Calculated properties

MACE-MPA-0+D3(BJ) (machine-learned potential) gives MgZnO₂ (C2/m, no. 12) a volume of 9.6 Å³ per atom.
optB88-vdW gives Ti₂SSeTe₂ (Pm, no. 6) a volume of 24.8 Å³ per atom.
PBEsol gives BaCdOS (P63mc) a long-wavelength refractive index (mean over directions) of 2.275.
PET-MAD-S 1.6 (machine-learned potential) predicts that Ra₂Ba₃SrSe₆ (Cm, no. 8) has a bulk modulus of 37 GPa.
LDA gives SrCaSc₄O₈ (F4̄3m, no. 216) (+1.5% biaxial strain parallel to (110)) a computed smallest direct gap of 3.783 eV.
r2SCAN-L predicts that HfSn₃S₃Se₅ (P3m1, no. 156) has a mean electron mass of 0.55 electron masses.
r2SCAN+rVV10 gives Au2MnGeS4 (I-4) a volume of 21.3 Å³ per atom.
PBEsol gives HfPdAgAl (F4̄3m, no. 216) (at 10 gigapascals) (remark: without LO-TO splitting) a top optical phonon of 259 cm⁻¹.
As measured, BaMg2Au (Cmcm) has a = 4.503, b = 11.839, c = 8.388 Å (single crystal, single-crystal X-ray diffraction, on the paper's own axes). PBEsol predicts that BaMg₂Au (Cmcm, no. 63) has a density of 5.862 g/cm³, a mean distance to the nearest neighbour of 2.944 Å, a lattice constant a of 4.471 Å, a lattice constant b of 11.56 Å, a lattice constant c of 8.398 Å and a mean distance from the Ba site to its 13 nearest neighbours of 3.604 Å.
r2SCAN+rVV10 gives V₂Co₃ (I4/mmm, no. 139) (at 4 gigapascals) a density of states within about 0.2 eV of the Fermi level of 0.796 states/eV per atom, a spin polarisation near the Fermi level of -11.11 % and a largest spin moment on one atom of 1.617 μB.
r2SCAN predicts that Ni₄AgIn (Cmmm, no. 65) has an elastic Debye temperature of 332.2 K.
SevenNet-l3i5 (machine-learned potential) predicts that Fe2PtPd (P4/mmm) has an elastic constant C44 of 64.77 GPa, a Poisson's ratio (Hill average) of 0.367, a longitudinal speed of sound in a polycrystal of 4.503 km/s, a transverse speed of sound in a polycrystal of 2.065 km/s and an elastic Debye temperature of 287.7 K.
r2SCAN+D3(BJ) gives β-divanadium pentoxide (+2.4% biaxial strain parallel to (001)) (remark: doubtful) a shortest distance from O to its first shell of neighbours of 1.561 Å.
LAK gives K2Mg2AsP (P21/m) (2 + 2 superlattice) (remark: doubtful) a hole mass (harmonic mean over directions) of 0.785 m_e.
PBEsol gives Na₄In₂PSb (Amm2, no. 38) (constrained to the Na₄Ag₂PSb lattice) a density of states within about 0.2 eV of the Fermi level of 0.501 states/eV per atom.
r2SCAN gives VWRhPd (Pmmm, no. 47) (remark: without LO-TO splitting) a top optical phonon of 248 cm⁻¹.
mBEEF predicts that TaV₂ Laves phase (Fd3̄m, no. 227) has an energy of formation of -0.08 eV per atom.
r2SCAN predicts that Mg₂SeTe (I4̄2d, no. 122) (+2.4% biaxial strain parallel to (001)) has a strain normal to the (001) plane of -3.396 %.
When unstrained MgTe (F-43m) is measured, the band gap is 3.5 eV (quoted in the Experimental column of Table 1). r2SCAN predicts that zinc-blende magnesium telluride (uniaxially strained by +2% along [110], zero transverse strain) has a computed band gap of 2.95 eV.
r2SCAN+D3(BJ) predicts that SbAs3O4F4 (P1) (remark: without LO-TO splitting) has a top optical phonon of 791 cm⁻¹.
r2SCAN predicts that Ca2Zn2GeSn (P-6m2) has a volume of 23.4 Å³ per atom.
Experiment gives unstrained Cu3AsS4 (Pmn21) a band gap of 1.24 eV. mBEEF predicts that Cu3AsS4 (P-43m) (+3% biaxial strain in the (111) plane, other dimensions held) has a computed band gap of 0.00 eV.
RPA@r2SCAN predicts that MgSiP₂ (magnesium silicon diphosphide) (Cm, no. 8) has an energy of formation of -0.47 eV per atom.
WC predicts that LaAuSi (I-4m2) has a density of states within about 0.2 eV of the Fermi level of 0.687 states/eV per atom.